[PBEsol] BaSb2Te4, sheet: E_vac − E_VBM = 5.3 eV
[PBEsol] trigonal palladium ditelluride (space group P-3m1), ε_biax = -0.8% in the (0001) plane: density of electronic states g(E) within roughly 0.2 eV on either side of the Fermi level = 0.461 states/eV per atom, ⟨v_F⟩ = 7.219 10⁵ m/s, energy relative to the unstrained structure = 1.240 meV atom⁻¹, half-trace of the in-plane stress tensor (compression negative) = -1.018 GPa
[PBEsol] orthorhombic carborundum (space group Pmm2): lattice parameter along the a axis = 2.794 Å, unit-cell parameter b = 9.999 Å, unit cell dimension c = 4.517 Å, density ρ = 3.166 g/cm³, average nearest-neighbour interatomic distance = 1.778 Å, shortest Si–X distance (X in the first shell) = 1.828 Å; vs observed: SiC (phase not stated): density = 3.16 g/cm³ (ceramic, 293 K, sintered)
[r2SCAN+rVV10] trigonal AlGaN2 (space group P3m1): atomic volume = 11 Å^3/atom
[PBEsol] rutile-type calcium dibromide, under uniaxial strain of +2% in the [110] direction, other dimensions fixed (remark: without LO-TO splitting): highest Γ-point phonon frequency = 209 1/cm
[PET-OMAD-S+D3(BJ) (machine-learned potential)] rhombohedral BaCdF2Cl2 (space group R-3m): atomic volume = 23 Å^3/atom
[optB88-vdW] Ta2Nb2AsP3 (space group Cm), +2.4% biaxial strain in the (010) plane: calculated electronic band gap = 0.0 eV
[PBEsol] rhombohedral Li2TaNbO6 (space group R-3), ε_biax = -1.5% in the (0001) plane: atomic volume = 10 Å^3/atom
[MACE-MPA-0 (machine-learned potential)] tetragonal Sr2ScNbO6 (space group P4/mmm): elastic constant C44 = 66.42 GPa, polycrystalline Poisson's ratio ν (Hill average) = 0.260, polycrystalline longitudinal elastic wave velocity v_l = 7.265 km s⁻¹, speed of sound (shear waves, polycrystal) = 4.139 km s⁻¹, Θ_D (elastic) = 570.7 K
[rev-vdW-DF2] monoclinic SnGeSeTe (space group Pm) (remark: doubtful): CBM effective mass = 0.23 mₑ
[PBE] hexagonal Ta9Co2S6 (space group P-62m), ε_biax = +1.5% in the (0001) plane: atomic volume = 18 Å^3/atom
[rev-vdW-DF2] monoclinic Cu3GeO4 (space group Cm): atomic volume = 11 Å^3/atom
[PW91] V2Se3S, sheet: net spin moment = 0.2 Bohr magnetons per atom
[vdW-DF-cx] rhombohedral Hf2CN (space group R-3m), under uniaxial strain of +3% in the [0001] direction, other dimensions fixed: density of electronic states g(E) within roughly 0.2 eV on either side of the Fermi level = 0.231 states/eV per atom, ⟨v_F⟩ = 8.986 10⁵ m/s
[PBEsol] trigonal Ni2Al (space group P-3m1), under uniaxial strain of +3% in the [11-20] direction: density of electronic states g(E) within roughly 0.2 eV on either side of the Fermi level = 0.524 states/eV per atom, energy relative to the unstrained structure = 1.385 meV atom⁻¹, tension-positive uniaxial stress = 2.125 GPa
[PBE] manganese monoselenide, sheet (remark: not the ground state): average nearest-neighbour interatomic distance = 2.381 Å, thickness d from the bottommost to the topmost atom = 3.128 Å, lattice parameter along the a axis = 3.592 Å, average Mn-site bond length (8 nearest neighbors) = 2.460 Å
[r2SCAN] Be3Ti (space group R-3m), +0.8% uniaxial strain along [11-20]: net spin moment = 0.2 Bohr magnetons per atom
[LDA] hexagonal Ti6GaSb (space group P-6m2), at p = 7.5 GPa: density of electronic states g(E) within roughly 0.2 eV on either side of the Fermi level = 0.974 states/eV per atom
[PBE] rhombohedral Li6SbBi (space group R-3m): CBM effective mass = 0.34 mₑ
[PBEsol] trigonal ScYO3 (space group P3m1), at p = 10 GPa: atomic volume = 11 Å^3/atom
[HSE06] trigonal In3AlN4 (space group P3m1): calculated electronic band gap = 1.3 eV
[PBEsol] cubic Sn3Si5 (space group P-43m): density ρ = 4.121 g/cm³, average nearest-neighbour interatomic distance = 2.468 Å, lattice parameter along the a axis = 5.849 Å, average Sn-site bond length (4 nearest neighbors) = 2.580 Å
[PBE] hexagonal SrFI (space group P63/mmc) (remark: without LO-TO splitting): highest Γ-point phonon frequency = 240 1/cm
[PBE] rhombohedral Cs2FI (space group R-3m): static dielectric constant ε_0 = 11
[r2SCAN+rVV10] tetragonal MgSnO2 (space group P4mm), at p = 2 GPa: calculated E_g^dir = 2.398 eV
[PBEsol] monoclinic hafnium zirconate (space group Pc), ε_biax = -1% in the (001) plane: directionally averaged hole effective mass (harmonic mean) = 2.029 mₑ, energy relative to the unstrained structure = 3.559 meV atom⁻¹, half-trace of the in-plane stress tensor (compression negative) = -4.864 GPa
[PBE] NaCuH2S2 (space group Pccm) (remark: doubtful): directionally averaged hole effective mass (harmonic mean) = 1.528 mₑ
[PBE] orthorhombic SrIn2Al2 (space group Imm2): atomic volume = 26 Å^3/atom
[mBJ+SOC] orthorhombic Cd3HgS2Se2 (space group Pmm2), ε_biax = +0.75% in the (100) plane: CBM effective mass = 0.18 mₑ
[PBEsol] monoclinic zinc tin trioxide (space group C2/m), under uniaxial strain of +2% in the [010] direction: calculated E_g^dir = 0.740 eV; vs observed: unstrained ZnSnO3 (R-3): optical gap = 3.7 eV (at an unstated temperature, by optical absorption)
[PET-OMAD-S+D3(BJ) (machine-learned potential)] orthorhombic copper silver sulfide (space group Cmcm), ε_biax = -2.4% in the (010) plane (remark: doubtful: it relaxed to a cell whose proportions differ from the given one's by over 8%): atomic volume = 16 Å^3/atom; vs observed: unstrained AgCuS (Cmcm): volume = 18.00 Å³/atom (diffraction)
[PET-MAD-S 1.6 (machine-learned potential)] MoSTe, sheet, -1.5% biaxial strain in its plane (remark: without LO-TO splitting): highest Γ-point phonon frequency = 393 1/cm